Within SevenNet-0 (machine-learned potential), O9Sc2Sr3Zr (space group P-3m1, trigonal) is found to have a formation energy of -2.95 eV/atom.

Measurements on NiSi (Pnma) find a band gap of 0 eV (a metal, no gap). NiSi (space group Pmmn) was studied in vdW-DF-cx, where its theoretical Eg equals 0.00 eV.

CaPb2Te3 (space group Immm, orthorhombic) was studied in DFT-PBEsol, where its formation energy equals -0.78 eV/atom.

AsLa4SnTe2 (space group P2/m, monoclinic) was studied in MACE-MPA-0 (machine-learned potential) (remark: without LO-TO splitting), where its ω_max(Γ) equals 139 cm⁻¹.

Within PET-OMat-S (machine-learned potential), CsH4PtRb (space group I-4m2, tetragonal) is found to have a bulk modulus K of 12 GPa.

Within AM05, MgOS (space group Imm2, orthorhombic) is found to have a volume per atom of 14.5 Å³ per atom.

AgBa2F2LiTe2 (space group P-4m2, tetragonal) was studied in DFT-r2SCAN, where its volume per atom equals 24.9 Å³ per atom.

Se4SnZn3 (space group I-42m, tetragonal) was studied in DFT (LDA) (remark: doubtful: it includes the strain energy of another functional's geometry), where its formation energy equals -0.39 eV/atom.

NiTeTl (space group C2/m, monoclinic) was studied in PET-OMat-S (machine-learned potential), where its formation energy equals -0.14 eV/atom.

Within DFT-HSE06, CrPt6W (space group Pmm2, orthorhombic) is found to have a DOS near EF (about ±0.4 eV) of 0.532 states/eV per atom and a maximum site-projected spin moment of 3.487 μ_B.

Cl6OSTi (space group P-1, triclinic) was studied in SOGGA11, where its directional harmonic mean hole mass ⟨1/mh*⟩⁻¹ equals 3.083 m_0.

Hf2InV (space group P4/mmm, tetragonal) (biaxial ε∥ = +1%, (001) plane) was studied in DFT-PBEsol (remark: doubtful: two programs disagree under PBEsol), where its extinction coefficient at 589 nm equals 2.499.

Pd8Sn3 (space group C2/m) was studied in DFT-r2SCAN, where its volume per atom equals 16.2 Å³ per atom.

CoAg4Cu3 (space group Pm) was studied in DFT-r2SCAN, where its DOS near EF (about ±0.4 eV) equals 0.332 states/eV per atom and its maximum site-projected spin moment equals 1.898 μ_B.

Within DFT-PBEsol, IrNi4W (space group F-43m, cubic) (biaxial ε∥ = -1.5%, (001) plane) is found to have a theoretical Eg of 0.00 eV.

C4H5BrClN3 (space group P-1, triclinic) (biaxial ε∥ = +1.5%, (001) plane) was studied in HSE06+D3, where its lattice parameter a equals 5.955 Å, its b-axis length equals 7.427 Å, its cell parameter along the c axis equals 8.343 Å, its D_calc equals 2.011 g cm⁻³, its nearest-neighbor distance averaged over all atoms equals 1.236 Å and its smallest first-neighbour distance of bromine equals 1.869 Å.